First-principles data

Ir₇Zr in Fm3̄m, #225 was studied in r2SCAN, where its a-axis lattice constant equals 7.793 Å.
kotulskite (PdTe) was studied in r2SCAN, where its a-axis lattice constant equals 4.183 Å and its lattice parameter c equals 5.734 Å. In experiments on it, a = 4.152, c = 5.672 Å (powder XRD).
Within r2SCAN, Sb substituting for Sn (site 1 of 2) in SnGe3Si in R3m (1 in 6) is found to have an a-axis lattice constant of 4.107 Å, a lattice parameter c of 50.63 Å, a doped-site bond distance d_avg, averaged over the 4 nearest neighbours of 2.635 Å and a per-atom volume change ΔV/V_0 of 0.606 %.
Ba5Ag2Sn in Fmmm was studied in PBEsol, where its a-axis lattice constant equals 12.56 Å, its cell parameter along the b axis equals 12.57 Å and its lattice parameter c equals 15.58 Å.
TmNaS₂ in R3̄m, #166 was studied in PBEsol, where its a-axis lattice constant equals 3.908 Å and its lattice parameter c equals 19.60 Å. Experimentally, it has a = 3.915, c = 19.88 Å (α-NaFeO2 type, X-ray diffraction).
Pt5B2 in P-1 was studied in r2SCAN, where its a-axis lattice constant equals 4.795 Å, its cell parameter along the b axis equals 5.871 Å and its lattice parameter c equals 7.261 Å.
MoTa₂ in C2/m, #12 was studied in r2SCAN, where its a-axis lattice constant equals 9.817 Å, its cell parameter along the b axis equals 4.542 Å, its lattice parameter c equals 5.610 Å, its mass density equals 14.79 g cm⁻³, its mean NN distance equals 2.756 Å and its conventional unit cell angle β equals 124.7 degrees.
Within r2SCAN, an Y-on-Ba substitution in double perovskite TaLuBa₂O₆ (1-in-8 replacement) is found to have an a-axis lattice constant of 8.364 Å and a per-atom volume change ΔV/V_0 of -0.752 %.
Within r2SCAN, Cd₃PbS₄ in Cm, #8 is found to have an a-axis lattice constant of 14.89 Å, a cell parameter along the b axis of 4.267 Å and a lattice parameter c of 6.892 Å.
Ti₆BP₂ in P6̄2m, #189 was studied in r2SCAN, where its a-axis lattice constant equals 6.565 Å and its lattice parameter c equals 3.367 Å.
PtIr₃ in C2/m, #12 was studied in r2SCAN, where its a-axis lattice constant equals 4.742 Å, its cell parameter along the b axis equals 2.738 Å and its lattice parameter c equals 9.057 Å.
Within r2SCAN, Ag substituting for Zn in ZnReF6 in R-3 (1 in 4) is found to have an a-axis lattice constant of 5.071 Å, a lattice parameter c of 14.30 Å, a doped-site bond distance d_avg, averaged over the 6 nearest neighbours of 2.297 Å and a per-atom volume change ΔV/V_0 of 2.380 %.
Zn substituting for Mg in MgSc2CSn in P2/m (1 in 6) was studied in r2SCAN, where its a-axis lattice constant equals 4.320 Å, its cell parameter along the b axis equals 4.556 Å, its lattice parameter c equals 4.555 Å, its doped-site bond distance d_avg, averaged over the 2 nearest neighbours equals 2.063 Å and its per-atom volume change ΔV/V_0 equals -0.825 %.
WO₃ in P4̄2₁m, #113 was studied in r2SCAN, where its a-axis lattice constant equals 7.564 Å and its lattice parameter c equals 3.900 Å.
Within PBEsol, GeTe₂ in I4̄2d, #122 is found to have an a-axis lattice constant of 5.832 Å, a lattice parameter c of 11.19 Å, a mass density of 5.720 g cm⁻³, a mean NN distance of 2.611 Å and a shortest interatomic distance of 2.611 Å.
Within r2SCAN, HfTi2C2 in R-3m is found to have an a-axis lattice constant of 3.163 Å, a lattice parameter c of 22.76 Å, a mass density of 7.535 g cm⁻³, a mean NN distance of 2.150 Å and a shortest interatomic distance of 2.109 Å.